Computed values

At the PBEsol level, L1₁-ordered PtCu shows an electrical resistivity at 300 K of 3.2 μΩ·cm.
At the PBEsol level, TaRu3RhAl3 (#38) shows an electrical resistivity at 300 K of 10.9 μΩ·cm.
At the r2SCAN level, ordered Hf0.5Zr0.5C (#59) shows an electrical resistivity at 300 K of 15.7 μΩ·cm.
According to r2SCAN, ordered Ba2Sb0.5P0.5 (#123) has an electrical resistivity at 300 K of 73.3 μΩ·cm.
At the PBEsol level, lanthanum trialuminide (#166) shows an electrical resistivity at 300 K of 58.5 μΩ·cm.
At the PBEsol level, MnP-type nickel monosilicide (uniaxially strained by +2.25% along [010]) shows an electrical resistivity at 300 K of 8.2 μΩ·cm. Experiment gives unstrained NiSi (Pnma) a resistivity of 20.2 μΩ cm (293 K).
At the r2SCAN level, hafnium digermanide (#70) (at the lattice parameters of TiGe2) shows an electrical resistivity at 300 K of 10.0 μΩ·cm. When unstrained HfGe2 (Cmcm) is measured, the resistivity is 58.7 μΩ cm.
According to PBEsol, ordered Hf0.5Zr0.5In0.5Al0.5 (#99) has an electrical resistivity at 300 K of 22.3 μΩ·cm.
According to r2SCAN, ScPt2In (#194) has an electrical resistivity at 300 K of 23.9 μΩ·cm.
According to PBEsol, Ti2AlC (#160) has an electrical resistivity at 300 K of 13.5 μΩ·cm. In the lab, Ti2AlC (P63/mmc) shows a resistivity of 22.6 μΩ cm (298 K, electrical conductivity).
According to PBEsol, ordered Ba0.5Sr0.5CuGa (#164) has an electrical resistivity at 300 K of 37.5 μΩ·cm.
According to PBEsol, Mo2Pt3Ag3 (#38) (remark: doubtful) has an electrical resistivity at 300 K of 147.5 μΩ·cm.
At the PBEsol level, ordered HfSi0.5Ge0.5 (#38) shows an electrical resistivity at 300 K of 16.0 μΩ·cm.
According to PBEsol, tungsten diboride (#59) has an electrical resistivity at 300 K of 9.3 μΩ·cm. Measurements on WB2 (P63/mmc) find a resistivity of 23.49 μΩ cm (polycrystal, 295 K, four-point probe).
According to PBEsol, Sr2AlO4 (#139) (remark: doubtful) has an electrical resistivity at 300 K of 88.6 μΩ·cm.
At the PBEsol level, ZrNb3C4 (Pmmm) shows an electrical resistivity at 300 K of 24.4 μΩ·cm.
According to PBEsol, CoPtW2P4 (#164) (at the lattice parameters of CoNiW2P4) has an electrical resistivity at 300 K of 32.6 μΩ·cm.
According to PBEsol, Ba2AuSi (#160) has an electrical resistivity at 300 K of 77.6 μΩ·cm.
According to r2SCAN, ordered Hf0.5Ti0.5B2 (#191) has an electrical resistivity at 300 K of 5.9 μΩ·cm.
At the r2SCAN level, Ti3Sn (#59) (remark: doubtful) shows an electrical resistivity at 300 K of 121.3 μΩ·cm.
According to r2SCAN, Au2AgSn (I-4m2) has an electrical resistivity at 300 K of 15.5 μΩ·cm.
According to PBEsol, BaCaMg (P4/nmm) has an electrical resistivity at 300 K of 43.2 μΩ·cm.
According to r2SCAN, TiNiAl2 (#63) (at the lattice parameters of ScNiAl2) has an electrical resistivity at 300 K of 69.9 μΩ·cm.
According to PBEsol, NbNiPt2 (#59) has an electrical resistivity at 300 K of 17.8 μΩ·cm.